Within PBEsol+DMFT, AuCd-type PtNb is found to have a long-time d-shell moment in the paramagnet (maximum over sites) of 0.159 μB, a largest equal-time local magnetic moment of any d shell of 1.743 μB and a m*/m_band of 1.128.

Within MS1, Mo₂WTaS₈ [Cm, monoclinic] (-2.4% biaxial strain in the (100) plane) is found to have a calculated bandgap of 0.00 eV.

Al₂PdIr₂MnTi₂ [P-4m2, tetragonal] was studied in DFT (r2SCAN), where its density of states within about 0.2 eV of the Fermi energy equals 0.292 states/eV per atom.

Within hybrid DFT (HSE06), Zr₃VS₇Se [P3m1, trigonal] is found to have a calculated bandgap of 0.23 eV.

Within PBEsol+DMFT, Al₃CrCd₂O₈ [R-3m, rhombohedral] (on the lattice of Zn2CrAl3O8) is found to have a long-time d-shell moment in the paramagnet (maximum over sites) of 2.939 μB and a largest equal-time local magnetic moment of any d shell of 3.075 μB.

Within hybrid DFT (HSE06), PdSeBr [C2/m, monoclinic] is found to have a calculated direct gap Eg,dir of 2.007 eV.

Within revTPSS, TiAl2 [Cmmm] is found to have a mean atomic volume of 15.6 A^3/atom. Experimentally, it has a volume of 16.09 Å³/atom (diffraction).

CdBr₂ [I-42d, tetragonal] was studied in DD-r2SCANH, where its calculated direct gap Eg,dir equals 5.038 eV. Experimentally, CdBr2 (R-3m) has an optical gap of 4.96 eV (lowest exciton absorption band).

Within DFT (r2SCAN), Ga₃B₃As₄Sb₂ [P3m1, trigonal] (remark: doubtful: the gap is so narrow that the bands may be crossed or inverted) is found to have a calculated bandgap of 0.09 eV.

Within DFT (r2SCAN), CoSbS [P2₁/c, monoclinic] is found to have a density of states within about 0.4 eV of the Fermi energy of 0.185 states/eV per atom.

SnIn₂NiO₆ [R3, rhombohedral] was studied in r2SCAN+rVV10, where its conduction-band effective mass equals 0.23 m₀.

Within r2SCAN+D3(BJ), Ga₂Pd₅Sr [Immm, orthorhombic] (+1.2% biaxial strain in the (100) plane) is found to have a calculated bandgap of 0.00 eV.

K₂O [R-3m, rhombohedral] was studied in r2SCAN+D3(BJ), where its mean atomic volume equals 22.4 A^3/atom. As measured, K2O (Fm-3m) has a volume of 22.22 Å³/atom (diffraction).

Within hybrid DFT (HSE06), RhThAs [F-43m, cubic] is found to have a conduction-band effective mass of 0.25 m₀.

Within r2SCAN+rVV10, SnAl₈ [I4/mmm, tetragonal] is found to have a formation energy from the elements of 0.10 eV per atom.

Mn₂SeTe [Pmmn, orthorhombic] was studied in SevenNet-l3i5 (machine-learned potential) (remark: not the ground state), where its bulk elastic modulus equals 44 GPa.